formula, symmetry, case, method, remark, maximum zone-center phonon frequency (no LO-TO splitting) [1/cm], experimental value
AlAg3, Imm2, -, PBEsol, without LO-TO splitting, 241, -
TeSe2, C2, +0.8% [010] uniaxial strain, optPBE-vdW, doubtful: it relaxed to a cell whose proportions differ from the given one's by over 8%; without LO-TO splitting, 173, -
HfBa2S4, I4/mmm, -0.75% isotropic strain within the (001) plane, r2SCAN, without LO-TO splitting, 375, -
PtCaGe, Imm2, under 3 GPa, r2SCAN, without LO-TO splitting, 247, -
MgBaB2O5, C2, -1% isotropic strain within the (100) plane, r2SCAN, without LO-TO splitting, 1383, -
LuK2RbBr6, R3, -, r2SCAN, without LO-TO splitting, 165, -
hcp Hf, P63/mmc, -1% isotropic strain within the (10-10) plane, HSEsol, without LO-TO splitting, 98, -
CuZn2Ga, Pmm2, -, PBEsol, without LO-TO splitting, 230, -
Nb3Au2, I4/mmm, +3% uniaxial strain along [100], r2SCAN, without LO-TO splitting, 244, -
Sr3CaS4, P4/mmm, -, PET-OMat-S (machine-learned potential), without LO-TO splitting, 271, -
NbLaPb2O6, I4/m, -, MACE-MPA-0 (machine-learned potential), without LO-TO splitting, 729, -
AlB3Sb4, R3m, -, r2SCAN, without LO-TO splitting, 592, -
tetragonal InTlTe2, I4/mcm, under 6 GPa, PBEsol, without LO-TO splitting, 198, -
Rb2KTeH, P4/mmm, "+3% uniaxial strain along [100], other dimensions held", r2SCAN+D3(BJ)-ATM, without LO-TO splitting, 730, -
TlZnAs3O6, R3, -, PBEsol, without LO-TO splitting, 773, -
delafossite CoPdO2, R-3m, -, HSE06, without LO-TO splitting, 754, "highest zone-centre phonon 730 cm⁻¹ (delafossite, single crystal)"
Ga2InAlAs3Sb, Amm2, "+4.5% equibiaxial strain in (001), other strain components zero", PET-MAD-S 1.6 (machine-learned potential), without LO-TO splitting, 289, -
NbIr3, Pm-3m, +1% uniaxial strain along [110], PET-MAD-S 1.6 (machine-learned potential), without LO-TO splitting, 173, -
SnBeSb2, I-42d, -, PET-OMAD-S (machine-learned potential), without LO-TO splitting, 489, -
SrCaF4, Cmmm, -, r2SCAN, without LO-TO splitting, 418, -
cubic ZrCaF6, Fm-3m, -, PBEsol, without LO-TO splitting, 622, "highest zone-centre phonon 637 cm⁻¹ (powder, 295 K, micro-Raman)"
ZrZnF6, R-3, -, r2SCAN+D3(BJ), without LO-TO splitting, 633, -
CuYS2, P3m1, -, HSE06, without LO-TO splitting, 334, -
In3Cd2NaBa6, Immm, +1% isotropic strain within the (010) plane, r2SCAN, without LO-TO splitting, 121, -